Calculated properties

Crystal  Space group  Case  Method  Result  measured
Cd1 S2 Zn1  R3m, No. 160  -  GGA-PBEsol  a 3.941 Å; c 19.56 Å; ρ 4.581 g/cc; mean nearest-neighbor separation 2.371 Å  -
Ag1 B1 Fe1 O3  P-1, No. 2  -  PBE+U  a 5.481 Å; b 5.508 Å; c 6.105 Å  -
Al1 B5 N5 P1  P3m1, No. 156  -  r²SCAN+D3(BJ)  a 2.652 Å; c 20.05 Å; ρ 2.476 g/cc; mean nearest-neighbor separation 1.608 Å  -
CuPt-ordered GaAlAs2  -  -  GGA-PBEsol  a 4.012 Å; c 19.65 Å; ρ 4.483 g/cc; mean nearest-neighbor separation 2.456 Å  -
Nb1 P2 V1  Imm2, No. 44  ε_biax = -4.5% in the (001) plane  GGA-PBE  a 3.098 Å; b 3.139 Å; c 11.61 Å; ρ 6.054 g/cc; mean nearest-neighbor separation 2.405 Å; smallest first-neighbour distance of vanadium 2.380 Å  -
Cr4 Hf1 Ti1  P-3m1, No. 164  -  GGA-PBE  a 4.969 Å; c 7.939 Å  -
Nb4SiTe4  -  sheet  GGA-PBEsol  a 4.815 Å; b 10.38 Å; mean nearest-neighbor separation 2.677 Å; thickness d from the bottommost to the topmost atom 7.505 Å  -
Cl1 Cu3 S3 Te1  R3m, No. 160  ε_biax = +0.5% in the (11-20) plane  GGA-PBE  a 7.462 Å; c 10.37 Å; ρ 4.503 g/cc; mean nearest-neighbor separation 2.334 Å; smallest first-neighbour distance of copper 2.290 Å; longest center-to-vertex distance in the Cu coordination polyhedron 2.475 Å  unstrained Cl1 Cu3 S3 Te1 (R3m): a = 7.35, c = 10.387 Å (diffraction)